First-principles data

Calculations on TaNbCN in R3m with GGA-PBE yield a near-Fermi-level density of states (DOS, window half-width ≈ 0.4 eV) of 0.304 states/eV per atom.
With revPBE, we obtain for Hf on the Ta site (Hf_{Ta}) in TaMnFe₄ in P6₃mc (with 16.7% hafnium) a near-Fermi-level density of states (DOS, window half-width ≈ 0.4 eV) of 0.987 states/eV per atom, a spin polarization ratio near the Fermi energy of 3.50 %, a net magnetic moment of the simulation cell (spin only) of 56.86 Bohr magnetons and a maximum site-projected spin moment of 3.214 Bohr magnetons.
Calculations on Zn substituting for Cu (7-fold site) in Cu3Se2 in Cm (1 in 18) with optB88-vdW yield a near-Fermi-level density of states (DOS, window half-width ≈ 0.4 eV) of 0.531 states/eV per atom.
Calculations on Hf₄S₄Te₃Se in Cm with rev-vdW-DF2 yield a near-Fermi-level density of states (DOS, window half-width ≈ 0.4 eV) of 0.131 states/eV per atom.
Calculations on ScHfCo2In in Cmmm with GGA-PBEsol yield a near-Fermi-level density of states (DOS, window half-width ≈ 0.4 eV) of 0.982 states/eV per atom.
Calculations on Sr₂Fe₄P₃Br₃ in Amm2 with GGA-PBEsol yield a near-Fermi-level density of states (DOS, window half-width ≈ 0.4 eV) of 0.651 states/eV per atom, a spin polarization ratio near the Fermi energy of -24.31 % and a maximum site-projected spin moment of 2.289 Bohr magnetons.
Calculations on Pd substituting for Au in Au in Fm-3m (1 in 27) with LDA (remark: doubtful) yield a near-Fermi-level density of states (DOS, window half-width ≈ 0.4 eV) of 0.252 states/eV per atom.
With r²SCAN, we obtain for O on the N site (O_{N}) in TiHfCN in R3m (with 25% oxygen) a near-Fermi-level density of states (DOS, window half-width ≈ 0.4 eV) of 0.303 states/eV per atom.
Calculations on a neutral C vacancy (V_{C}) in Ti₄Al₂CN in P3̄m1 (32 atoms/cell) with GGA-PBE yield a near-Fermi-level density of states (DOS, window half-width ≈ 0.4 eV) of 0.535 states/eV per atom.
Calculations on Sb on the Si site (Sb_{Si}) (site 4 of 4) in SnSi₄Ge₅ in Cm (1 out of 12) with GFN1-xTB (tight binding) yield a near-Fermi-level density of states (DOS, window half-width ≈ 0.4 eV) of 0.152 states/eV per atom.
With LDA, we obtain for a neutral C vacancy (V_{C}) in Si₂CGe in R3m (28 atoms/cell) a near-Fermi-level density of states (DOS, window half-width ≈ 0.4 eV) of 0.170 states/eV per atom.
Calculations on orthorhombic AgF₂ with r²SCAN+D3(BJ) yield a near-Fermi-level density of states (DOS, window half-width ≈ 0.4 eV) of 0.502 states/eV per atom.
With GGA-PBEsol, we obtain for a neutral native Ni interstitial (Niᵢ) in CoNi₃Si₈ in Pm3̄m (24 atoms/cell) a near-Fermi-level density of states (DOS, window half-width ≈ 0.4 eV) of 0.231 states/eV per atom.
Calculations on CsCl-type FeAl with GGA-PBE yield a near-Fermi-level density of states (DOS, window half-width ≈ 0.4 eV) of 1.090 states/eV per atom, a spin polarization ratio near the Fermi energy of -66.01 % and a maximum site-projected spin moment of 0.725 Bohr magnetons. Measurements on it find an ordered moment of 0 μB (for Fe).
With revTPSS, we obtain for YTaW₄ in F4̄3m a near-Fermi-level density of states (DOS, window half-width ≈ 0.4 eV) of 0.471 states/eV per atom.
Calculations on Ge substituting for Al in B2 IrAl in Pm-3m (6.25% Ge) with r²SCAN (remark: doubtful) yield a near-Fermi-level density of states (DOS, window half-width ≈ 0.4 eV) of 0.332 states/eV per atom.
Calculations on Co on the Fe site (Co_{Fe}) in marcasite FeTe₂ in Pnnm (with 12.5% cobalt) with r²SCAN yield a near-Fermi-level density of states (DOS, window half-width ≈ 0.4 eV) of 0.473 states/eV per atom.
With GGA-PBEsol, we obtain for a neutral Pb vacancy (V_{Pb}) in PbCdTe₂ in R3̄m (28 atoms/cell) (remark: doubtful) a near-Fermi-level density of states (DOS, window half-width ≈ 0.4 eV) of 0.314 states/eV per atom.
Calculations on a neutral C vacancy in Hf4Al2CN in P-3m1 (32-atom cell) with LDA yield a near-Fermi-level density of states (DOS, window half-width ≈ 0.4 eV) of 0.409 states/eV per atom.
Calculations on Al₂Rh in P4/mmm with r²SCAN yield a near-Fermi-level density of states (DOS, window half-width ≈ 0.4 eV) of 0.342 states/eV per atom.
With rev-vdW-DF2, we obtain for Zr₃C₂N in Immm a near-Fermi-level density of states (DOS, window half-width ≈ 0.4 eV) of 0.211 states/eV per atom.
With GGA-PBEsol, we obtain for TaNb₃C₄ in P6̄m2 a near-Fermi-level density of states (DOS, window half-width ≈ 0.4 eV) of 0.396 states/eV per atom.
Calculations on Si₃GeSn₂ in P3m1 with PBE+D3 yield a near-Fermi-level density of states (DOS, window half-width ≈ 0.4 eV) of 0.048 states/eV per atom.
With r²SCAN, we obtain for a neutral interstitial B atom (Bᵢ) in SnGe in P3̄m1 (36 atoms/cell) a near-Fermi-level density of states (DOS, window half-width ≈ 0.4 eV) of 0.423 states/eV per atom.